tetragonal Au3Nb2 (I4/mmm), (110)-oriented surface, t_film = 4.1 Å by r²SCAN => vacuum work function 4.4 eV
CuIn5 (I4/mcm), (100) surface, 7.0 Å film by r²SCAN+SOC => calculated band gap E_g 0.0 eV
TiRu2Si (Fm-3m), (110) surface, 18.9 Å film by r²SCAN => nearest-neighbor distance averaged over all atoms 2.551 angstrom, film thickness (nucleus to nucleus) 16.96 angstrom, minimum distance between any two atoms 2.467 angstrom
cubic MnNaKH6 (F-43m) by HSE06+BSE => electron–hole binding energy of the lowest direct excitonic state 2.878 eV, optical gap (lowest bright exciton) 1.790 eV
Ru3PtAl4 (R-3m), (11-20) surface, 6.3 Å film by r²SCAN+SOC (remark: doubtful: it includes the strain energy of another functional's geometry) => surface energy 2.4 J/m²
monoclinic SrAsH (P21/m), (110)-oriented surface, t_film = 6.3 Å by BEEF-vdW => VBM depth below vacuum 4.0 eV
monoclinic ordered GeSe0.5Te0.5 (Cm), (010)-oriented surface, t_film = 4.0 Å by LAK => electron affinity χ 4.0 eV
hexagonal Yb5Si3 (P63/mcm), (10-11)-oriented surface, t_film = 11.9 Å by HISS => calculated band gap E_g 0.0 eV
Cd5ZnSe5Te (Pmm2) by DSH => calculated largest energy gap near the Fermi level 1.677 eV, calculated energy of the lowest unoccupied state relative to the highest occupied state 1.677 eV
orthorhombic SnS (tin monosulfide) (P212121), (010)-oriented surface, t_film = 14.8 Å by HISS => calculated E_g (direct) 1.806 eV; vs measured: bulk SnS (Pnma): smallest direct gap 1.23 eV (20 K, photoreflectance)
NiF4 (P-1) by r²SCAN+rVV10 => maximum spin magnetic moment on a single atom 1.750 μ_B
monoclinic Zn5Au (P21/m), (010)-oriented surface, t_film = 12.0 Å by MACE-MPA-0 (machine-learned potential) (remark: doubtful) => surface energy 0.7 J/m²
hexagonal AuKCl2 (P63/mmc), (11-20)-oriented surface, t_film = 5.0 Å by r²SCAN => VBM depth below vacuum 6.4 eV
SrCoSeO6 (P312), (11-20) surface, 9.7 Å film by HSE06 => net magnetization 0.2 μB per atom
monoclinic In3AgAu6 (P21/m), neutral Ag(In) (next to 7 Au and 1 In), 40-atom supercell by r²SCAN => DOS within ~0.4 eV of E_F 0.307 states/eV per atom
rhombohedral ZnTiF6 (zinc hexafluorotitanate) (R-3), (11-20)-oriented surface, t_film = 13.3 Å by HISS (remark: doubtful: it includes the strain energy of another functional's geometry) => surface energy 0.8 J/m²